{"compound": "Pb4C3Ge", "space_group": "P3m1", "method": "rev-vdW-DF2", "ΔHf [eV per atom]": 1.26}
{"compound": "CaPbTi2O6", "space_group": "I-42m", "method": "MACE-MPA-0 (machine-learned potential)", "remark": "without LO-TO splitting", "highest phonon wavenumber at q = 0 (without LO–TO splitting) [1/cm]": 777}
{"compound": "Y2LuScO6", "space_group": "P3m1", "system": "P3m1 order with 10% unlike pairs", "method": "SevenNet-l3i5 (machine-learned potential)", "volume per atom [A^3/atom]": 13.0}
{"compound": "MgSiN2", "space_group": "R3m", "system": "+3% biaxial strain in the (0001) plane", "method": "rSCAN", "CBM effective mass [m0]": 0.26}
{"compound": "niobia", "space_group": "Cmmm", "experiment": "Nb2O5 (phase not stated): formation enthalpy -463.2 kcal/mol (298 K)", "method": "PBEsol", "remark": "doubtful: it includes the strain energy of another functional's geometry", "ΔHf [eV per atom]": -2.71}
{"compound": "Ge6SSe2Te3", "space_group": "C2", "method": "optB88-vdW", "remark": "doubtful: the gap is so narrow that the bands may be inverted", "CBM effective mass [m0]": 0.14}
{"compound": "AlInGa2O6", "space_group": "R3", "method": "HSE03", "computed minimum direct band gap [eV]": 3.869}
{"compound": "TaSi2C3", "space_group": "P3m1", "system": "-2.4% biaxial strain in the (0001) plane", "method": "PBEsol", "DOS within ~0.4 eV of EF [states/eV per atom]": 0.226, "elastic strain energy [meV/atom]": 19.90, "average of the two in-plane principal stresses (tension taken as positive) [GPa]": -11.81}
{"compound": "FeB-type TiSi", "space_group": "Pnma", "system": "-1% uniaxial strain along [010]", "method": "PBEsol", "remark": "without LO-TO splitting", "highest phonon wavenumber at q = 0 (without LO–TO splitting) [1/cm]": 471}
{"compound": "GeTiO4", "space_group": "P-3m1", "system": "P-3m1 order with 25% unlike pairs", "method": "HSE06", "remark": "doubtful: it includes the strain energy of another functional's geometry", "relative energy vs. P-6m2 ordering [meV/atom]": 41.35}
{"compound": "In2GaAlN4", "space_group": "Pm", "system": "+1% biaxial strain in the (010) plane", "method": "MACE-MPA-0 (machine-learned potential)", "elastic strain energy [meV/atom]": 2.289, "average of the two in-plane principal stresses (tension taken as positive) [GPa]": 2.731}
{"compound": "Y2OSeTe", "space_group": "R3m", "method": "r2SCAN+rVV10", "remark": "doubtful: it includes the strain energy of another functional's geometry", "ΔHf [eV per atom]": -2.49}
{"compound": "La2Au4AgPb", "space_group": "R-3m", "method": "PW91", "volume per atom [A^3/atom]": 23.2}
{"compound": "Al2AsSb", "space_group": "P-4m2", "method": "LDA", "vt (polycrystal) [km s⁻¹]": 2.976, "elastic Debye temperature θD [K]": 335.8}
{"compound": "tetradymite-type Sb2SeTe2", "space_group": "R-3m", "system": "+1.6% biaxial strain in the (0001) plane", "experiment": "unstrained Sb2SeTe2 (R-3m): volume 30.32 Å³/atom (302 K, diffraction)", "method": "vdW-DF-C09", "volume per atom [A^3/atom]": 31.2}
{"compound": "CdZnSe2", "space_group": "Pmc21", "method": "PET-MAD-S 1.6 (machine-learned potential)", "volume per atom [A^3/atom]": 25.6}
{"compound": "spinel cadmium aluminate", "method": "HSE06@PBE", "computed minimum direct band gap [eV]": 4.402}
{"compound": "cubic strontium stannate", "space_group": "Pm-3m", "experiment": "SrSnO3 (Pnma): volume 13.07 Å³/atom (diffraction)", "method": "PBEsol", "volume per atom [A^3/atom]": 13.4}
{"compound": "ScInN2", "space_group": "R-3m", "method": "PBE", "remark": "without LO-TO splitting", "highest phonon wavenumber at q = 0 (without LO–TO splitting) [1/cm]": 564}
{"compound": "KLiTe", "space_group": "P4/nmm", "system": "-2% biaxial strain in the (001) plane", "method": "HSE03", "computed minimum direct band gap [eV]": 3.014}
{"compound": "half-Heusler ZrCoSb", "space_group": "F-43m", "method": "PBE", "volume per atom [A^3/atom]": 18.8}
{"compound": "Pb5STe4", "space_group": "I4/mmm", "method": "PBE", "cell length a [Å]": 4.584, "unit-cell parameter c [Å]": 32.26, "D_calc [g cm⁻³]": 7.734, "average nearest-neighbour interatomic distance [Å]": 3.154, "min. S–1NN distance [Å]": 2.981, "distance from S to its farthest first-shell neighbor [Å]": 3.241}
{"compound": "TiCuAl4", "space_group": "Amm2", "system": "+1% biaxial strain in the (001) plane", "method": "PBE", "distance from Ti to its farthest first-shell neighbor [Å]": 2.870, "lattice strain perpendicular to the (001) planes [%]": -0.842}
{"compound": "SbGa2BN4", "space_group": "Cm", "system": "at 5 GPa", "method": "r2SCAN", "DOS within ~0.2 eV of EF [states/eV per atom]": 0.078}